Simulation summary

La4S5O(0 1 0) surface in Cm, slab thickness = 8.6 Å
functional: PBE
electron affinity χ: 2.07 eV

Mg2GeO4 in P-3m1, neutral Li_i, 28-site supercell, all Δμ = 0 relative to the elemental phases
functional: PBE
defect formation energy: 0.17 eV

Al2HfO5 in Cmcm
functional: MACE-MPA-0 (machine-learned potential)
ΔHf: -3.32 eV per atom

GeSb2SeTe3, two-dimensional structure
functional: PBEsol
remark: doubtful
ionisation energy: 4.97 eV

HfVO4 in Cmmm, (100) surface, 6.5 Å film
functional: PBEsol
magnetization M: 0.17 μ_B/atom

Y2Sc3AlN6 in P3m1, Ba_Y (site 2 of 2), Ba doping level: 25%
functional: LDA
unit-cell parameter a: 3.209 Å
cell parameter along the c axis: 15.98 Å
average nearest-neighbor distance at the 6-coordinate dopant site: 2.723 Å
per-atom volume change ΔV/V0: 3.632 %

Sc4AlN5 in C2/m, (100) surface, 9.0 Å film
functional: PET-OMat-S (machine-learned potential)
surface energy σ: 3.04 J/m^2

tetragonal BiOBr in P4/nmm, neutral H interstitial, 24-atom cell, from the pure elements
functional: r²SCAN+D4
remark: doubtful: it includes the strain energy of another functional's geometry
defect formation energy: 1.90 eV

BeCdSn2P4 in I-4, In substituting for Sn (site 1 of 2), 1 in 8
functional: PBE
substitutional energy: 0.35 eV

Na3AsS4(0 0 1) surface in P-421c, slab thickness = 10.8 Å
functional: PBE
electron affinity χ: 4.16 eV

SnPtSe4 in P-3m1
functional: PBE+D3(BJ)
unit-cell parameter a: 3.811 Å
cell parameter along the c axis: 10.75 Å

Li4OI2 in I4/mmm, two-dimensional structure, number of layers: 2
functional: HSE06@PBE
electron affinity χ: 1.14 eV

Sn3Se2Te in P-3m1, Br_Te, 1/4 substitution
functional: PBE
substitutional energy: -0.05 eV

Al6P2As3Sb(0 1 0) surface in Cm, slab thickness = 6.1 Å
functional: PBEsol
ionisation energy: 5.34 eV

alpha-cristobalite SiO2(0 0 1) surface, slab thickness = 7.1 Å
functional: PBE
mean nearest-neighbour distance: 1.589 Å
slab thickness d between the centres of the outermost atoms: 6.306 Å
minimum atomic pair distance r_min: 1.527 Å

KRb3SeS4 in R3m
functional: PBEsol
calculated band gap: 1.44 eV

Hf3NbC4 in R-3m, P_C (next to 6 Hf), 1/16 substitution
functional: r2SCAN
unit-cell parameter a: 3.279 Å
cell parameter along the c axis: 32.13 Å
average nearest-neighbor distance at the 6-coordinate dopant site: 2.450 Å
per-atom volume change ΔV/V0: 2.640 %

YCo2Ge2(1 0 0) surface in I4/mmm, slab thickness = 5.9 Å
functional: PBE
remark: doubtful: it includes the strain energy of another functional's geometry
surface energy σ: 1.82 J/m^2

In2SeS in R3m
functional: PBE+D3(BJ)
V/N: 27.7 Å3/atom

SrCaPt2Cd(0 1 0) surface in Imm2, slab thickness = 5.8 Å
functional: PBEsol
surface energy σ: 0.99 J/m^2

RuO2 in Pa-3
functional: PBEsol
V/N: 9.3 Å3/atom
experiment: RuO2 (P42/mnm): volume = 10.46 Å³/atom (diffraction)

SnBiSbSe4 in R3m, neutral Se_Sb, 28-atom simulation cell
functional: rev-vdW-DF2
average outward displacement of the defect's nearest neighbors: 0.065 Å
max. displacement of host atoms: 0.177 Å

HfZrVN3(11-20) surface in P3m1, slab thickness = 4.7 Å
functional: PBE
remark: doubtful
surface energy σ: 2.44 J/m^2

zinc-blende GaAs(1 1 0) surface, slab thickness = 6.0 Å
functional: PBEsol
calculated direct band gap: 0.853 eV
experiment: bulk GaAs (zincblende, F-43m): band gap = 1.42 eV (300 K, spectroscopic ellipsometry)